{"formula": "Ti3IrCo2", "sg": "P-3m1", "case": "+3% uniaxial strain along [1-100], other dimensions held", "xc": "DFT-r2SCAN", "net spin moment [μ_B/atom]": 0.44}
{"formula": "indium manganese vanadium fluoride InMnVF6", "sg": "No. 149", "xc": "WC", "net spin moment [μ_B/atom]": 0.78}
{"formula": "intermetallic UPt2In", "sg": "No. 139", "xc": "PBEsol+SOC", "net spin moment [μ_B/atom]": 0.00}
{"formula": "rubidium manganese oxide Rb3MnO4", "sg": "No. 121", "xc": "LAK", "net spin moment [μ_B/atom]": 0.25}
{"formula": "intermetallic Fe2Co2Pt4Ni5", "sg": "No. 8", "xc": "DFT-r2SCAN", "net spin moment [μ_B/atom]": 1.18}
{"formula": "iron germanide Fe3Ge", "sg": "No. 225", "xc": "LDA (VWN)", "net spin moment [μ_B/atom]": 1.24, "experiment": "saturation moment per atom 1.323 μB (saturation magnetisation)"}
{"formula": "barium titanium ruthenium oxide Ba4TiRuO8", "sg": "No. 65", "case": "-1% [010] uniaxial strain", "xc": "DFT (LDA)", "net spin moment [μ_B/atom]": 0.14}
{"formula": "intermetallic CrPt4Ag3", "sg": "No. 139", "xc": "DFT-PBEsol", "net spin moment [μ_B/atom]": 0.36}
{"formula": "intermetallic CrCoPt6", "sg": "No. 99", "xc": "HSEsol", "net spin moment [μ_B/atom]": 0.00}
{"formula": "yttrium manganese nickel arsenide Y2MnNi4As3", "sg": "No. 115", "xc": "DFT-HSE06", "net spin moment [μ_B/atom]": 0.46}
{"formula": "Mo6CoMn2Ni3", "sg": "P4mm", "xc": "MGGAC", "net spin moment [μ_B/atom]": 0.54}
{"formula": "CrPS3", "sg": "C2/m", "xc": "rev-vdW-DF2", "net spin moment [μ_B/atom]": 0.56}
{"formula": "intermetallic Mo4Rh8Co3Ni", "sg": "No. 8", "case": "+1% isotropic strain within the (010) plane", "xc": "DFT-r2SCAN", "net spin moment [μ_B/atom]": 0.29}
{"formula": "beryllium manganese selenide BeMnSe2", "sg": "No. 122", "xc": "HLE17", "net spin moment [μ_B/atom]": 0.00}
{"formula": "intermetallic Co7Au", "sg": "No. 225", "xc": "DFT-PBEsol", "net spin moment [μ_B/atom]": 1.40}
{"formula": "cesium scandium manganese chloride CsScMnCl6", "sg": "No. 149", "case": "lattice parameters set to CsScMnBr6 values", "xc": "DFT-r2SCAN", "net spin moment [μ_B/atom]": 0.56}